Computed values

With rSCAN, we obtain for GaAl$_4$N$_2$P$_3$ [I$\bar{4}$m2] (remark: doubtful: it includes the strain energy of another functional's geometry) a ΔE$_f$ of -0.80 eV per atom.
With r2SCAN meta-GGA, we obtain for ScNb$_2$Al$_4$ [I4/mmm] a ΔE$_f$ of -0.45 eV per atom.
With r2SCAN meta-GGA, we obtain for Ba$_5$SeS$_3$Te [Cm] a ΔE$_f$ of -2.34 eV per atom.
Calculations on NaAuAl2Se4 [I-4] with r2SCAN meta-GGA yield a ΔE$_f$ of -0.88 eV per atom.
With DFT-LDA, we obtain for Ca2Al3InO8 [Pm] a ΔE$_f$ of -3.04 eV per atom.
Calculations on SrMg$_5$Sb$_4$ [P$\bar{3}$m1] with r2SCAN meta-GGA yield a ΔE$_f$ of -0.70 eV per atom.
Calculations on NbTa$_2$Mo$_5$ [I4/mmm] with DFT-LDA (remark: doubtful: it includes the strain energy of another functional's geometry) yield a ΔE$_f$ of -0.13 eV per atom.
Calculations on Zn4Pd2GaAl [P-6m2] with r2SCAN meta-GGA yield a ΔE$_f$ of -0.37 eV per atom.
Calculations on Cu$_5$Sn [C2/m] with HSE06 hybrid DFT yield a ΔE$_f$ of -0.02 eV per atom.
With DFT-LDA, we obtain for Y$_2$Co$_2$SiGe [Imma] (remark: doubtful: it includes the strain energy of another functional's geometry) a ΔE$_f$ of -0.79 eV per atom.
With r2SCAN meta-GGA, we obtain for barium digermanate [P$\bar{1}$] a ΔE$_f$ of -2.18 eV per atom.
Calculations on cadmium indium telluride [I4/m] with PET-OMAD-S (machine-learned potential) yield a ΔE$_f$ of -0.23 eV per atom.
With MACE-MPA-0 (machine-learned potential), we obtain for MgHg$_3$Te$_4$ [P$\bar{4}$3m] a ΔE$_f$ of -0.36 eV per atom.
Calculations on Na$_2$YBiTe$_4$ [P2/m] with DFT (PBEsol) yield a ΔE$_f$ of -0.92 eV per atom.
Calculations on Ta$_2$Nb$_2$VN$_5$ [P3m1] with HSE06 hybrid DFT (remark: doubtful: it includes the strain energy of another functional's geometry) yield a ΔE$_f$ of -1.25 eV per atom.
With DFT-LDA, we obtain for Ta$_4$PdPt$_5$ [Amm2] (remark: doubtful: it includes the strain energy of another functional's geometry) a ΔE$_f$ of -0.61 eV per atom.
Calculations on TiCuAl [P4/nmm] with MACE-MPA-0 (machine-learned potential) yield a ΔE$_f$ of -0.26 eV per atom.
With r2SCAN meta-GGA, we obtain for Cs2RuBrCl5 [I4mm] (remark: doubtful: the run may have ended in a false, metastable or unconverged electronic or spin state) a ΔE$_f$ of -1.51 eV per atom.
Calculations on AgBa2ReO6 [Fm-3m] with RPA@r²SCAN yield a ΔE$_f$ of -2.12 eV per atom.
With N12, we obtain for SrAg2Se2 [I4/mmm] a ΔE$_f$ of -0.70 eV per atom.
With r2SCAN meta-GGA, we obtain for Y$_4$RuNi$_3$ [P4/mmm] a ΔE$_f$ of -0.35 eV per atom.
Calculations on HfTiZn$_2$ [Fm$\bar{3}$m] with PET-OMAD-S (machine-learned potential) yield a ΔE$_f$ of -0.21 eV per atom.
With DFT (PBEsol), we obtain for AgGa$_2$AsSe$_2$ [I$\bar{4}$m2] a ΔE$_f$ of -0.36 eV per atom.
Calculations on BaMgO2 [P3121] with MACE-MPA-0 (machine-learned potential) yield a ΔE$_f$ of -2.68 eV per atom.
Calculations on CsNa$_2$Bi [Pmmn] with HSE06 hybrid DFT yield a ΔE$_f$ of -0.45 eV per atom.
Calculations on Sr$_3$CaH$_8$ [I4/mmm] with r²SCAN+D3(BJ)-ATM yield a ΔE$_f$ of -0.65 eV per atom.
Calculations on Pt6SiGe [I-42m] with MACE-MPA-0 (machine-learned potential) yield a ΔE$_f$ of -0.41 eV per atom.
With MACE-MPA-0 (machine-learned potential), we obtain for MgLa2Y [P4mm] a ΔE$_f$ of -0.04 eV per atom.
As measured, PtSn (P63/mmc) has a formation enthalpy of -117.2 kJ/mol (298 K, direct calorimetry). With HSE06 hybrid DFT, we obtain for PtSn [Pnma] a ΔE$_f$ of -0.66 eV per atom.
Calculations on YAu$_2$Al [Fm$\bar{3}$m] with RPA@r²SCAN yield a ΔE$_f$ of -0.74 eV per atom.
Calculations on MgZn$_3$S$_2$Se$_2$ [Amm2] with PET-OMat-S (machine-learned potential) yield a ΔE$_f$ of -0.89 eV per atom.
With DFT (PBEsol), we obtain for RhNiCuAl3 [P4mm] a ΔE$_f$ of -0.66 eV per atom.